{"compound": "orthorhombic indium monosulfide", "method": "HSE06@PBE", "remark": "doubtful", "theoretical widest gap near the Fermi level [eV]": 1.912, "theoretical gap between filled and empty levels [eV]": 1.912, "measured": "band gap 2.07 eV (orthorhombic, 4.2 K)"}
{"compound": "Al2RuNi", "space_group": "No. 123", "method": "GGA-PBE", "density of states within about 0.4 eV of the Fermi level [states/eV per atom]": 0.284, "highest zone-centre vibration of the computed cell [cm⁻¹]": 394.3}
{"compound": "PtCoOSe", "space_group": "R3m", "method": "GGA-PBEsol", "formation energy [eV/atom]": -0.3}
{"compound": "MgPbO2", "space_group": "P4/nmm", "method": "PET-OMAD-S+D3(BJ) (machine-learned potential)", "volume [Å³/atom]": 14}
{"compound": "C54 titanium disilicide", "space_group": "No. 70", "system": "Hf-on-Ti substitution, 25% Hf doping", "method": "rev-vdW-DF2", "density of states within about 0.4 eV of the Fermi level [states/eV per atom]": 0.352}
{"compound": "SnGe2Bi3Sb3Se12", "system": "two-dimensional crystal", "method": "GGA-PBEsol", "formation energy [eV/atom]": -0.3}
{"compound": "BiAu2In", "space_group": "No. 187", "method": "GGA-PBE", "density of states within about 0.4 eV of the Fermi level [states/eV per atom]": 0.374}
{"compound": "V2CN (110)", "space_group": "No. 123", "system": "4.1-Å-thick slab", "method": "GGA-PBE", "mean distance to the nearest neighbour [Å]": 1.999, "distance between the film's outermost nuclei [Å]": 2.200, "shortest distance between two atoms [Å]": 1.963}
{"compound": "ZnHgC2O6", "space_group": "No. 148", "method": "GGA-PBE", "theoretical widest gap near the Fermi level [eV]": 1.666, "theoretical gap between filled and empty levels [eV]": 1.666}
{"compound": "rock-salt ZnO", "space_group": "Fm-3m", "method": "GGA-PBE", "volume [Å³/atom]": 10, "measured": "ZnO (P63mc): volume 11.80 Å³/atom (diffraction)"}
{"compound": "Hg3S2Te", "space_group": "P3m1", "system": "(11-20) surface, 6.4 Å film", "method": "DFT-LDA", "ionization potential [eV]": 5.4}
{"compound": "Au2Cu", "space_group": "No. 15", "method": "GGA-PBEsol", "shortest distance between two atoms [Å]": 2.685}
{"compound": "PbCdS2", "space_group": "R-3m", "system": "(10-10) surface, 3.5 Å film", "method": "PET-MAD-S 1.6 (machine-learned potential)", "surface energy [J/m2]": 0.5}
{"compound": "Ge2InSbTe5", "space_group": "P3m1", "system": "Al substituting for Ge (site 1 of 2), 1 in 8", "method": "rVV10", "lattice constant a [Å]": 4.307, "lattice constant c [Å]": 17.55, "mean distance from the doped site to its 3 nearest neighbours [Å]": 2.776, "change in volume per atom [%]": -0.596}
{"compound": "beta-cristobalite silica (110)", "space_group": "No. 122", "system": "8.8-Å-thick slab", "method": "HSEsol", "theoretical smallest direct gap [eV]": 5.412, "measured": "bulk SiO2 (P42/mnm): optical gap 8.75 eV (single crystal, 290 K, optical absorption threshold)"}
{"compound": "PbZn2Cd2GeO8", "space_group": "No. 25", "method": "MACE-MPA-0+D3(BJ) (machine-learned potential)", "remark": "doubtful: the cell and its end members may not have kept one structure", "energy of mixing from CdZnPbO4 and CdZnGeO4 in the Pmma structure [meV/atom]": 18.49}
{"compound": "BiSbTe3", "space_group": "No. 10", "method": "PBE+D3(BJ)", "lattice constant a [Å]": 7.489, "lattice constant b [Å]": 4.313, "lattice constant c [Å]": 10.43, "density [g/cm³]": 7.232, "mean distance to the nearest neighbour [Å]": 3.042, "β of the conventional cell [°]": 103.5}
{"compound": "Hf3C2N", "space_group": "Immm", "system": "(001) surface, 4.9 Å film", "method": "GGA-PBEsol", "density of states within about 0.2 eV of the Fermi level [states/eV per atom]": 0.626}
{"compound": "CsCl-type rubidium bromide (110)", "space_group": "No. 221", "system": "14.4-Å-thick slab", "method": "PBE0@PBE", "electron affinity [eV]": 0.9}
{"compound": "ordered Si0.5Ge0.5C", "space_group": "No. 157", "method": "WC", "remark": "doubtful: it includes the strain energy of another functional's geometry", "energy of mixing from GeC and SiC in the P-6m2 structure [meV/atom]": -7.260}
{"compound": "CuPt-ordered Ga0.5Al0.5As (11-20)", "space_group": "No. 160", "system": "4.0-Å-thick slab", "method": "GLLB-SC", "theoretical smallest direct gap [eV]": 3.021}
{"compound": "BiSbI6", "space_group": "No. 149", "method": "PBE+D3(BJ)", "formation energy [eV/atom]": -0.7}
{"compound": "AlInSc2O6", "space_group": "No. 8", "method": "MACE-MPA-0 (machine-learned potential)", "shear modulus (Hill average) [GPa]": 47.76, "Young's modulus (Hill average) [GPa]": 127.4, "Poisson's ratio (Hill average)": 0.334, "longitudinal speed of sound in a polycrystal [km/s]": 6.697, "transverse speed of sound in a polycrystal [km/s]": 3.345, "elastic Debye temperature [K]": 478.3}
{"compound": "Zn2CdS2Se (100)", "space_group": "No. 119", "system": "4.0-Å-thick slab", "method": "PBEsol+D3(BJ)", "remark": "doubtful: it includes the strain energy of another functional's geometry", "surface energy [J/m2]": 0.6}
{"compound": "Nb2TaTiN4", "space_group": "No. 156", "system": "Sb-on-Ta substitution, 1 out of 4", "method": "GGA-PBEsol", "density of states within about 0.4 eV of the Fermi level [states/eV per atom]": 0.318}
{"compound": "2H-WSSe", "system": "two-dimensional crystal, 3-layer-thick film", "method": "PBE+D3(BJ)", "remark": "doubtful", "ionization potential [eV]": 3.7}
{"compound": "MnP-type platinum silicide (010)", "system": "9.1-Å-thick slab", "method": "GGA-PBE", "mean distance to the nearest neighbour [Å]": 2.396, "distance between the film's outermost nuclei [Å]": 7.198, "shortest distance between two atoms [Å]": 2.355}
{"compound": "orthorhombic barium chloride (010)", "space_group": "No. 62", "system": "7.0-Å-thick slab", "method": "PET-OMat-S+D3(BJ) (machine-learned potential)", "surface energy [J/m2]": 0.4}
{"compound": "lithium", "space_group": "No. 229", "system": "neutral Li vacancy, 54-atom supercell, elemental reference states", "method": "PET-OMat-S (machine-learned potential)", "formation energy [eV]": 0.5, "measured": "Li (bcc, Im-3m): vacancy formation energy 0.48 eV"}
{"compound": "fluorite-type cobalt disilicide (111)", "space_group": "No. 225", "system": "9.2-Å-thick slab", "method": "GGA-PBE", "remark": "doubtful: it includes the strain energy of another functional's geometry", "surface energy [J/m2]": 1.5}
{"compound": "brizziite (sodium antimonate)", "system": "(11-20) slab, 5.3-Å-thick slab", "method": "r2SCAN meta-GGA", "surface energy [J/m2]": 1.1}
{"compound": "TiSn3S7Se", "system": "sheet", "method": "SCAN", "ionization potential [eV]": 6.8}